With DFT (r2SCAN), we obtain for Si2BAs [R3m] an atomic volume of 17 Å^3/atom.

Calculations on PrAsTe [#62] with DFT (r2SCAN) yield an atomic volume of 28 Å^3/atom. In the lab, it shows a volume of 26.90 Å³/atom (153 K, diffraction).

Calculations on Cu2As2O7 [#12] with r2SCAN+U yield an atomic volume of 12 Å^3/atom. In the lab, Cu2As2O7 (C2/c) shows a volume of 12.40 Å³/atom (293 K, diffraction).

Calculations on K2PbO3 [#36] with r2SCAN+rVV10 yield an atomic volume of 18 Å^3/atom. In experiments on K2PbO3 (P63/mcm), the volume is 15.87 Å³/atom (diffraction).

With r2SCANh, we obtain for wolframite-type ScTaO4 [#13] an atomic volume of 12 Å^3/atom.

With r2SCAN+rVV10, we obtain for CuGa3P2Se2 [#42] an atomic volume of 21 Å^3/atom.

Calculations on Sc7Ga2Te2 [#44] with DFT (PBEsol) yield an atomic volume of 22 Å^3/atom.

Calculations on Sr4MoO6 [#167] with DFT (r2SCAN) yield an atomic volume of 15 Å^3/atom.

With DFT (r2SCAN), we obtain for LuZn3GaO6 [#160] an atomic volume of 12 Å^3/atom.

Calculations on NdHfSbO6 [P312] with DFT (r2SCAN) yield an atomic volume of 14 Å^3/atom.

With DFT (r2SCAN), we obtain for SrNdPt4 [#216] an atomic volume of 20 Å^3/atom.

Calculations on Na2MnTeO6 [#146] with r2SCAN+U yield an atomic volume of 12 Å^3/atom.

Calculations on La3HfSb5 [#193] with DFT (r2SCAN) yield an atomic volume of 29 Å^3/atom.

With hybrid DFT (HSE06), we obtain for Ca4ZnO5 [#12] an atomic volume of 13 Å^3/atom.

Calculations on LiBa2Sn6 [P-3m1] with DFT (r2SCAN) yield an atomic volume of 30 Å^3/atom.

Calculations on Ti2Tc3 [I4/mmm] with DFT (r2SCAN) yield an atomic volume of 15 Å^3/atom.

Calculations on Ta2ZnGa2Al3 [#115] with DFT (r2SCAN) yield an atomic volume of 16 Å^3/atom.

With DFT (r2SCAN), we obtain for Y4Pt3Ga [Pm] an atomic volume of 23 Å^3/atom.

With r2SCAN0, we obtain for xenotime YPO4 [#141] an atomic volume of 12 Å^3/atom. As measured, YPO4 (I41/amd) has a volume of 11.94 Å³/atom (diffraction).

With DFT (r2SCAN), we obtain for Ba3Tl4Pb7 [C2/m] an atomic volume of 34 Å^3/atom.

Calculations on Ca3CdTe4 [#215] with DFT (r2SCAN) yield an atomic volume of 42 Å^3/atom.

With DFT (r2SCAN), we obtain for SC16 GaAs an atomic volume of 21 Å^3/atom. In the lab, GaAs (F-43m) shows a volume of 22.59 Å³/atom (diffraction).

Calculations on ZrV2O7 [#205] with r2SCAN+U yield an atomic volume of 18 Å^3/atom.

Calculations on Hg2CdS3 [#9] with r2SCAN+rVV10 yield an atomic volume of 25 Å^3/atom.

With r2SCAN+rVV10, we obtain for CsTeF5 [#62] an atomic volume of 19 Å^3/atom.

With DFT (r2SCAN), we obtain for Sr4Pd5ZnP6 [Immm] an atomic volume of 19 Å^3/atom.

Calculations on ordered Y5Ge1.5Si1.5 [#189] with DFT (r2SCAN) yield an atomic volume of 25 Å^3/atom.

Calculations on β′-AgZn with DFT (r2SCAN) yield an atomic volume of 15 Å^3/atom. Experimentally, AgZn (Pm-3m) has a volume of 15.72 Å³/atom (diffraction).

With DFT (r2SCAN), we obtain for DyTh3Pd12 [#164] an atomic volume of 18 Å^3/atom.

Calculations on Cu3PSe4 [Pmn21] with r2SCAN+rVV10 yield an atomic volume of 20 Å^3/atom. In the lab, Cu3PSe4 (Pmn21) shows a volume of 20.45 Å³/atom (diffraction).

Calculations on Sr3WN3 [P63/m] with DFT (r2SCAN) yield an atomic volume of 21 Å^3/atom.

Calculations on V3GaN [#63] with DFT (PBEsol) yield an atomic volume of 12 Å^3/atom.